At the MACE-MPA-0 (machine-learned potential) level, the Al1 Ga3 In2 N6(101̄0) surface (P31m) (9.9 Å film) shows a γ_surf of 1.4 J/m2.
At the GGA-PBEsol level, YSc2In2N5 (R-3m) shows a formation enthalpy of -1.1 eV atom⁻¹.
According to GGA-PBE, the Al3 Ni1 Pt1(112̄0) surface (P3m1) (8.3 Å film) has an average DOS within approximately ±0.2 eV of the Fermi level of 0.348 states/eV per atom.
At the SCAN level, a neutral Pt vacancy defect in Pt1 Se4 Ti1 (P3̄m1) (24-atom cell, from the pure elements) (remark: doubtful: it includes the strain energy of another functional's geometry) shows an E_f of 3.7 eV.
At the r²SCAN level, ordered In₀.₅Ga₀.₅N (Cm) shows a theoretical VBM–CBM gap of 0.8 eV. In the lab, In0.5Ga0.5N (alloy, wurtzite, P63mc) shows a band gap of 1.75 eV (film, 295 K, optical absorption).
At the LDA level, the Ge1 Ir1 Pt1 Si1(100) surface (Pmn2₁) (10.8 Å film) (remark: doubtful: it includes the strain energy of another functional's geometry) shows a γ_surf of 2.2 J/m2.
At the GGA-PBEsol level, Ga at the Zn position (site 2 of 5) in ordered ZnS₀.₂Te₀.₈ (R3m) (1 in 20) (remark: doubtful: the moment doesn't fit the electron count, so bands are partly filled on this k-mesh) shows a net spin magnetic moment per cell of 0.557 μ_B and a maximum local spin moment of 0.142 μ_B.
According to MACE-MPA-0 (machine-learned potential), the (11-20) surface of Ga2NAs (R3m) (7.3 Å film) has a γ_surf of 0.3 J/m2.
According to rev-vdW-DF2, Cl substituting for S in 1T-HfS2 (P-3m1) (1 in 18) has a substitution energy of -0.2 eV.
At the GGA-PBEsol level, Sn2GeSi (Cm) shows an average DOS within approximately ±0.2 eV of the Fermi level of 0.399 states/eV per atom.
At the PBE+D3(BJ) level, a nanosheet of red HgI₂ (3 layers) shows an electron band mass of 0.24 m0.
At the revPBE level, the (111) surface of fluorite-type LuH2 (Fm-3m) (5.8 Å film) shows an average DOS within approximately ±0.2 eV of the Fermi level of 0.228 states/eV per atom.